Computed values

SnBaS₃ in Pnma, no. 62; r2SCAN; optical permittivity ε_opt 6.72; lowest zone-centre optical mode frequency 47 cm-1; highest zone-centre phonon wavenumber with the longitudinal-optical (LO) correction 337 cm-1
Rb2SnBr2Cl2 in I4/mmm; r2SCAN; optical permittivity ε_opt 3.84
RbBr₃ in Cmcm, no. 63; r2SCAN; optical permittivity ε_opt 3.95
HfNF in Pmmn, no. 59; r2SCAN; optical permittivity ε_opt 5.03
Pb₂OF₂ in P4₂/nmc, no. 137; r2SCAN; optical permittivity ε_opt 3.94; lowest zone-centre optical mode frequency 29 cm-1; highest zone-centre phonon wavenumber with the longitudinal-optical (LO) correction 494 cm-1
CsAsF4 in P21; r2SCAN; optical permittivity ε_opt 2.16; lowest zone-centre optical mode frequency 24 cm-1; highest zone-centre phonon wavenumber with the longitudinal-optical (LO) correction 652 cm-1; average frequency ω_avg of the polar lattice vibrations 77 cm-1
InNaSi₂O₆ pyroxene; HSE06; optical permittivity ε_opt 2.78; lowest zone-centre optical mode frequency 91 cm-1; highest zone-centre phonon wavenumber with the longitudinal-optical (LO) correction 1159 cm-1
InCl in P63mc; r2SCAN; optical permittivity ε_opt 4.32; lowest zone-centre optical mode frequency -14 cm-1; highest zone-centre phonon wavenumber with the longitudinal-optical (LO) correction 232 cm-1
alpha-quartz GeO₂; r2SCAN; optical permittivity ε_opt 2.95; lowest zone-centre optical mode frequency 122 cm-1; highest zone-centre phonon wavenumber with the longitudinal-optical (LO) correction 965 cm-1; average frequency ω_avg of the polar lattice vibrations 312 cm-1 [experimental value: GeO2 (P42/mnm): electronic permittivity = 4.4 (along c)]
Li2B4O7 in I41cd; PBEsol; optical permittivity ε_opt 2.62; lowest zone-centre optical mode frequency 94 cm-1; highest zone-centre phonon wavenumber with the longitudinal-optical (LO) correction 1480 cm-1; 1/ε∞ − 1/ε_0 0.221
Rb2HfAs2 in Ibam; r2SCAN; optical permittivity ε_opt 5.55
PTeI in R3m, no. 160; HSE06+D3; optical permittivity ε_opt 17.53; lowest zone-centre optical mode frequency 86 cm-1; highest zone-centre phonon wavenumber with the longitudinal-optical (LO) correction 345 cm-1
Na₂SO₄ in P-3m1, no. 164; r2SCAN; optical permittivity ε_opt 2.26
Be₂K₃F₇ in P2₁/c, no. 14; r2SCAN; optical permittivity ε_opt 1.80
RuBiTe in P2₁/c, no. 14; r2SCAN; optical permittivity ε_opt 25.35; frequency of the lowest-lying optical mode 66 cm-1; highest zone-centre phonon wavenumber with the longitudinal-optical (LO) correction 259 cm-1; largest principal refractive index 5.26; average Born effective charge of Ru -6.54 e
Tl3AgTe2 in P21/c; r2SCAN; optical permittivity ε_opt 15.70
K₂ClF₆H in C2/m, no. 12; HSE06; optical permittivity ε_opt 2.02; lowest zone-centre optical mode frequency 51 cm-1; highest zone-centre phonon wavenumber with the longitudinal-optical (LO) correction 1618 cm-1
HfLi₂Na₂Te₄ in C2/m, no. 12; r2SCAN; optical permittivity ε_opt 7.32; frequency of the lowest-lying optical mode 51 cm-1; highest zone-centre phonon wavenumber with the longitudinal-optical (LO) correction 373 cm-1; largest principal refractive index 3.07; maximum principal value of the hafnium Born effective charge tensor 8.35 e
SrNaAs in P-62m, no. 189; r2SCAN; optical permittivity ε_opt 7.30; lowest zone-centre optical mode frequency 89 cm-1; highest zone-centre phonon wavenumber with the longitudinal-optical (LO) correction 217 cm-1; average frequency ω_avg of the polar lattice vibrations 119 cm-1
AlNaSiS₄ in I-4, no. 82; r2SCAN; optical permittivity ε_opt 3.65; lowest zone-centre optical mode frequency 107 cm-1; highest zone-centre phonon wavenumber with the longitudinal-optical (LO) correction 604 cm-1; average frequency ω_avg of the polar lattice vibrations 231 cm-1
AuPO4 in Ibam; r2SCAN; optical permittivity ε_opt 4.39
AlAuLi₂As₂ in Ibam, no. 72; r2SCAN; optical permittivity ε_opt 12.94
CsSn2Br5 in Ima2; r2SCAN; optical permittivity ε_opt 4.41
CaKBr₃ in Cmcm, no. 63; r2SCAN; optical permittivity ε_opt 2.94
NaTaO3 in R3c; r2SCAN; optical permittivity ε_opt 4.60; lowest zone-centre optical mode frequency 77 cm-1; highest zone-centre phonon wavenumber with the longitudinal-optical (LO) correction 953 cm-1; average frequency ω_avg of the polar lattice vibrations 108 cm-1
RbYSe2 in R-3m; r2SCAN; optical permittivity ε_opt 4.93
CdIBr in Pmmn, no. 59; r2SCAN; optical permittivity ε_opt 4.32
WNb₃ScSe₈ in P6₃/mmc, no. 194; r2SCAN; optical permittivity ε_opt 14.56; frequency of the lowest-lying optical mode 39 cm-1; highest zone-centre phonon wavenumber with the longitudinal-optical (LO) correction 333 cm-1; largest principal refractive index 4.13; average Born effective charge of W -1.35 e
NaBi(CO3)2 in C2/c; HSE06; optical permittivity ε_opt 3.07; lowest zone-centre optical mode frequency 39 cm-1; highest zone-centre phonon wavenumber with the longitudinal-optical (LO) correction 1649 cm-1
Ni₃Na₂S₄ in R-3m, no. 166; r2SCAN; optical permittivity ε_opt 7.12; frequency of the lowest-lying optical mode 64 cm-1; highest zone-centre phonon wavenumber with the longitudinal-optical (LO) correction 388 cm-1; Na vibrational wavenumber (in phase with its own images) 97 cm-1
RhBiS in P2₁3, no. 198; r2SCAN; optical permittivity ε_opt 24.72; lowest zone-centre optical mode frequency 82 cm-1; highest zone-centre phonon wavenumber with the longitudinal-optical (LO) correction 312 cm-1; 1/ε∞ − 1/ε_0 0.0095
CsClF in I4/mmm, no. 139; r2SCAN; optical permittivity ε_opt 2.63; lowest zone-centre optical mode frequency 34 cm-1; highest zone-centre phonon wavenumber with the longitudinal-optical (LO) correction 410 cm-1; lowest IR-active phonon frequency 82 cm-1; static birefringence 1.84